Computed values

Within optB88-vdW, neutral nitrogen in an interstitial position in AgIn2 (space group Fm-3m) (In-rich environment, 24 atoms per supercell) (remark: doubtful) is found to have a defect formation enthalpy ΔHf of 1.71 eV.
Ag2N2C2SO (space group Pm) was studied in MS0, where its CBM effective mass equals 0.68 m_e.
Tellurium-site iodine (next to 1 Hg, 1 Mg and 2 Zn) in Mg2HgZnTe4 (space group Pm) (substituted fraction x = 1/16) was studied in DFT (LDA) (remark: doubtful: it includes the strain energy of another functional's geometry), where its substitution energy E_sub equals 0.34 eV.
Within GAM, magnesium-site calcium in Mg2MnO3 (space group C2/m) (substituted fraction x = 1/8) is found to have a calculated maximum gap around the Fermi energy of 2.079 eV and a calculated energy of the lowest unoccupied state relative to the highest occupied state of 2.079 eV.
Germanium-site aluminum in V6IrGe (space group Pm-3) (substituted fraction x = 1/4) was studied in DFT-r2SCAN, where its cell parameter a equals 4.751 Å, its average of the 12 shortest interatomic distances from the doping site equals 2.672 Å and its volume change per atom equals 0.200 %.
CdGa2SiAs4 (space group I-42m) was studied in DFT-r2SCAN, where its mh* (harmonic average over directions) equals 0.126 m_e, its VRH shear modulus G equals 40.97 GPa, its E_VRH equals 102.9 GPa, its single-crystal elastic constant C11 equals 109.0 GPa, its single-crystal elastic constant C12 equals 49.92 GPa and its single-crystal elastic constant C13 equals 52.28 GPa.
Within PET-OMAD-S+D3(BJ) (machine-learned potential), a sheet of HfPt2S6 (space group R-3) (1 layer) is found to have a formation energy of -0.69 eV per atom.
Silicon-site iron (site 2 of 2) in 4H-SiC (substituted fraction x = 1/16) was studied in GW (G0W0 from r²SCAN), where its calculated energy of the lowest unoccupied state relative to the highest occupied state equals 0.962 eV.
Within DFT-PBEsol, tellurium-site antimony (next to 3 Cd and 1 Zn) in CdZn4Se2Te3 (space group Cm) (substituted fraction x = 1/9) is found to have a substitution energy E_sub of 1.30 eV.
Within DFT-PBEsol, CoPt3 (space group Pmmm) is found to have a N(E) within ~0.4 eV of EF of 1.262 states/eV per atom, a spin polarization near EF of -24.03 %, a VRH shear modulus G of 100.1 GPa, an E_VRH of 266.9 GPa, a maximum site-projected spin moment of 1.964 μB and a Poisson's ratio (Hill) of 0.333. When CoPt3 (Pm-3m) is measured, the ordered moment is 1.64 μB (for Co, polarized neutron diffraction).
Within GW (G0W0 from r²SCAN), sulfur-site antimony in SO3 (space group P21/c) (substituted fraction x = 1/8) is found to have a calculated maximum gap around the Fermi energy of 2.853 eV and a calculated energy of the lowest unoccupied state relative to the highest occupied state of 2.448 eV.
Within optB88-vdW, niobium-site hafnium in Nb2Zn3Ga (space group R-3m) (substituted fraction x = 1/8) (remark: doubtful: it includes the strain energy of another functional's geometry) is found to have a substitution energy E_sub of -0.30 eV.
HfZr2NbN4 (space group P4/mmm) was studied in DFT-PBEsol, where its single-crystal elastic constant C33 equals 604.0 GPa, its single-crystal elastic constant C44 equals 115.2 GPa, its Poisson's ratio (Hill) equals 0.260, its vL (polycrystal) equals 7.335 km/s, its transverse elastic wave velocity in the polycrystal equals 4.177 km/s and its Debye temperature from elastic constants equals 614.5 K.
A (001)-oriented film of SrIrIn2 (ca. 8 Å thick, outermost indium exchanged for cadmium) was studied in DFT-HSE06, where its calculated band-gap energy equals 0.00 eV.
Within OFR2, the Sc3AsTe (100) surface (space group P21/m) (t_film = 19.2 Å) is found to have a N(E) within ~0.2 eV of EF of 0.961 states/eV per atom.
A neutral missing lanthanum atom (site 2 of 2) in LaAlGe (space group P63/mmc) (supercell size: 48 atoms) was studied in HSEsol, where its N(E) within ~0.4 eV of EF equals 0.222 states/eV per atom.
the HfIrGe (100) surface (space group Pnma) (t_film = 6.5 Å) was studied in HSEsol (remark: doubtful: it includes the strain energy of another functional's geometry), where its surface energy per unit area equals 2.20 J/m^2.
Within HISS, a sheet of ZrS2 (space group R-3m) (3 layers) is found to have an ionization potential (IP) of 7.51 eV. Measurements on ZrS2 (P-3m1) find an ionisation energy of 6.9 eV (single crystal, (001) face, photoemission threshold).
A neutral missing magnesium atom (next to 4 In and 6 Mg) in Mg7In2Ga (space group P3m1) (supercell size: 70 atoms) was studied in DFT-r2SCAN, where its N(E) within ~0.4 eV of EF equals 0.346 states/eV per atom.
Within DFT-PBEsol, K3NaAg2SbBi (space group Pm) is found to have a CBM effective mass of 0.23 m_e.
In6GaN7 (space group I-4m2) was studied in GFN1-xTB (tight binding), where its bulk modulus B equals 80 GPa.
Within DFT-PBEsol, HfSi4Ge2C7 (space group Cm) is found to have a CBM effective mass of 0.44 m_e.
Within DFT-r2SCAN, the La5Se4S (100) surface (space group I4/mmm) (t_film = 8.5 Å) (remark: doubtful) is found to have a N(E) within ~0.2 eV of EF of 0.689 states/eV per atom.
Within optB88-vdW, arsenic-site tellurium in Li4BaAs2 (space group R-3m) (substituted fraction x = 1/14) (remark: doubtful: it includes the strain energy of another functional's geometry) is found to have a substitution energy E_sub of -0.14 eV.
Within r²SCAN+D3(BJ), SnGe3Se4S4 (space group P1) is found to have a mh* (harmonic average over directions) of 0.566 m_e and a GeSeS–SnSeS mixing energy (Pc endmembers as reference) of 1.386 meV per atom.
Within r²SCAN+rVV10, the LaRuCoB2 (100) surface (space group I-4m2) (t_film = 5.6 Å) is found to have a surface energy per unit area of 2.55 J/m^2.
Within DFT (LDA), the (11-20) surface of Sc4InGeC2 (space group P-6m2) (8.2 Å film) (remark: doubtful: it includes the strain energy of another functional's geometry) is found to have a surface energy per unit area of 1.60 J/m^2.
the KAg2PSe4 (100) surface (space group I-42m) (t_film = 10.3 Å) was studied in HISS, where its ionization potential (IP) equals 5.58 eV.
Within DFT-PBEsol, CoAl3 (space group Cmcm) is found to have a N(E) within ~0.4 eV of EF of 0.338 states/eV per atom.
The (001) surface of Sr5Se4Te (space group I4/m) (6.3 Å film) was studied in r²SCAN+D3(BJ), where its ionization potential (IP) equals 4.80 eV.
Ge4SeTe3 (space group P2/c) was studied in PET-OMat-S (machine-learned potential), where its formation energy equals -0.11 eV per atom.
Cs4Ca4AsPSb2 (space group I4mm) was studied in r²SCAN-L, where its V/N equals 39.2 Å3/atom.